{"compound": "bismuth indium fluoride BiInF8", "space_group": "C2/m", "method": "HSE06+D3", "formation energy [eV/atom]": -2.12}
{"compound": "gold titanium nitride Au3Ti6N4", "space_group": "P-31m", "method": "r²SCAN", "K0 [GPa]": 195}
{"compound": "pentatungsten trisilicide", "space_group": "P4/nmm", "system": "dilute limit of Cu doping", "method": "DFT-LDA", "E_sol(Cu) [eV]": 0.97, "solution energy of Cu referenced to its chemical potential at saturation [eV]": 0.97, "relaxation volume of the Cu solute [Å3]": -0.8, "heat of solution at saturation minus that from the element [eV]": 0.00}
{"compound": "silver iron molybdenum oxide AgFeMo2O8", "space_group": "C2/c", "method": "r2SCAN+U", "K0 [GPa]": 41}
{"compound": "GeSi", "space_group": "R-3m", "method": "the study of doping limits (r2SCAN, against HSE06's band edges)", "E_pin(p-type) − E_VBM [eV]": -1.68, "n-type doping limit below the CBM [eV]": -0.67}
{"compound": "Ru4Al3Ge", "space_group": "Pmmm", "method": "r²SCAN", "G-modulus [GPa]": 118, "Young modulus [GPa]": 303}
{"compound": "Pr-Os compound PrOs2", "space_group": "P63/mmc", "system": "(0001) slab", "method": "r²SCAN", "adsorption energy of intact N2 (r²SCAN) [eV]": -1.53}
{"compound": "Mo-Zn compound Mo3Zn", "space_group": "Pm-3n", "method": "r²SCAN", "ρ_calc [g/cm³]": 9.78, "energy relative to the most stable decomposition products [meV atom⁻¹]": 54, "E_coh [eV/atom]": 4.55, "DOS at EF [per eV per atom]": 0.62}
{"compound": "Ni-Ru-Zn compound Ni6RuZn", "space_group": "P4/mmm", "method": "r²SCAN", "mean atomic volume [Å3/atom]": 11.3}
{"compound": "lutetium oxyhydride", "space_group": "F-43m", "method": "r²SCAN", "G-modulus [GPa]": 85, "Young modulus [GPa]": 214}
{"compound": "cadmium tantalum oxide Cd4Ta2O9", "space_group": "P21/c", "method": "r²SCAN", "ρ_calc [g/cm³]": 8.56, "energy relative to the most stable decomposition products [meV atom⁻¹]": 17, "E_coh [eV/atom]": 5.20}
{"compound": "strontium copper oxide SrCu2O3", "space_group": "Cmmm", "method": "r2SCAN+U", "mean atomic volume [Å3/atom]": 13.2}
{"compound": "tantalum tungsten nitride Ta8WN9", "space_group": "R3m", "method": "r²SCAN", "ρ_calc [g/cm³]": 15.17, "energy relative to the most stable decomposition products [meV atom⁻¹]": 43, "E_coh [eV/atom]": 7.59, "DOS at EF [per eV per atom]": 0.09}
{"compound": "K2CdO2", "space_group": "P21/c", "system": "interstitial O", "method": "r²SCAN", "single-atom oxygen binding energy in the host [eV]": 1.23, "lattice volume expansion due to a single oxygen interstitial [Å3]": 7.7, "change in total magnetic moment of the cell on adding one O atom [μB]": 0.00}
{"compound": "Zn14AuInS16", "space_group": "I-42m", "system": "(110) surface", "method": "r²SCAN", "surface energy σ [J/m^2]": 0.49}
{"compound": "Ge2TeSe", "space_group": "R3m", "method": "HSE", "calculated Eg^dir [eV]": 1.01, "calculated Eg (with SOC) [eV]": 0.35}
{"compound": "litharge-type tin monoxide", "measured": "formation enthalpy = -285.8 kJ/mol (298 K, Barin thermochemical tables)", "method": "r²SCAN", "formation energy [eV/atom]": -1.36}
{"compound": "titanium aluminum germanide Ti2AlGe3", "space_group": "Amm2", "method": "r²SCAN", "ρ_calc [g/cm³]": 5.96, "energy relative to the most stable decomposition products [meV atom⁻¹]": -7, "E_coh [eV/atom]": 4.57, "DOS at EF [per eV per atom]": 0.30}
{"compound": "Ca-Y-Bi compound CaY4Bi5", "space_group": "I4/m", "method": "r²SCAN", "formation energy [eV/atom]": -1.07}
{"compound": "CsY3N3", "space_group": "I4/mmm", "system": "no spin", "method": "r2SCAN+rVV10", "mean atomic volume [Å3/atom]": 27.5}
{"compound": "As22SbSi24TeV24", "space_group": "Cm", "method": "r²SCAN", "mean atomic volume [Å3/atom]": 14.4}
{"compound": "Bi12HfO24RuY2", "space_group": "R-3", "method": "r²SCAN", "formation energy [eV/atom]": -1.71}
{"compound": "C3Nb2Si2Ta2", "space_group": "P63/mmc", "method": "r²SCAN", "ρ_calc [g/cm³]": 8.93, "energy relative to the most stable decomposition products [meV atom⁻¹]": 136, "E_coh [eV/atom]": 7.28, "DOS at EF [per eV per atom]": 0.40}
{"compound": "UTaC2", "space_group": "Pnma", "system": "neutral C vacancy", "method": "r²SCAN", "change in net magnetic moment per vacancy [μB]": 0.48}